First-principles data

[PBEsol] trigonal Ti4GaSn (P-3m1), superlattice with 2/2 periodicity: density of states within about 0.4 eV of the Fermi level = 0.954 states/eV per atom
[PET-OMat-S+D3(BJ) (machine-learned potential)] MoSe2, two-dimensional structure, two monolayers in the same orientation, selenium above molybdenum: binding energy of the two layers = 0.523 J/m²
[GLLB-SC] hexagonal WS2 (P63/mmc): mean electron effective mass = 0.52 electron masses
[r2SCAN] tetragonal CsSnClIBr (P4/mmm), superlattice with 2/2 periodicity: hole mass (harmonic mean over directions) = 0.048 m_e
[PBE] trigonal ordered Al0.5Ga0.5N (P-3m1), superlattice with 4/4 periodicity: computed band gap = 1.72 eV
[optB88-vdW] TaS2, two-dimensional structure: computed band gap = 0.00 eV
[PBEsol] Pb3CdSe4 (R-3m): formation energy = -0.52 eV per atom
[PBEsol] rhombohedral Bi (R-3m) (remark: doubtful: the k-mesh, or the interpolation on it, may be too coarse): density of states within about 0.4 eV of the Fermi level = 0.205 states/eV per atom
[PW91] face-centered cubic Au: volume = 18.2 Å³ per atom [experiment: volume 16.88 Å³/atom (293 K, diffraction)]
[r2SCAN] trigonal FeCoPd (P3m1): density of states within about 0.4 eV of the Fermi level = 0.874 states/eV per atom, spin polarisation near the Fermi level = -68.68 %, largest spin moment on one atom = 3.030 μB
[PBE] trigonal ordered PtSe0.5S0.5Te (P3m1), superlattice with 1/1 periodicity: density of states within about 0.4 eV of the Fermi level = 0.288 states/eV per atom
[SevenNet-0 (machine-learned potential)] trigonal CoNiAsP (P3m1), superlattice with 1/1 periodicity: shear modulus (Hill average) = 26.67 GPa, Young's modulus (Hill average) = 75.96 GPa, highest zone-centre vibration of the computed cell = 285.3 cm⁻¹, Poisson's ratio (Hill average) = 0.424, longitudinal speed of sound in a polycrystal = 5.335 km/s, transverse speed of sound in a polycrystal = 1.936 km/s
[r2SCAN] trigonal HfZrCN (P3m1): lattice constant a = 3.205 Å, lattice constant c = 5.531 Å, density = 9.981 g/cm³, mean distance to the nearest neighbour = 2.296 Å, mean distance from Zr to its 6 nearest neighbours = 2.323 Å
[PBE] TiTaRu2 (P4/mmm): volume = 15.3 Å³ per atom
[MACE-MPA-0 (machine-learned potential)] cubic PtNiSi (F-43m): formation energy = -0.61 eV per atom
[LDA (VWN)] TiSeTe, two-dimensional structure, double layer, interlayer rotation 180°, Se at the Te top site: density of states within about 0.2 eV of the Fermi level = 0.442 states/eV per atom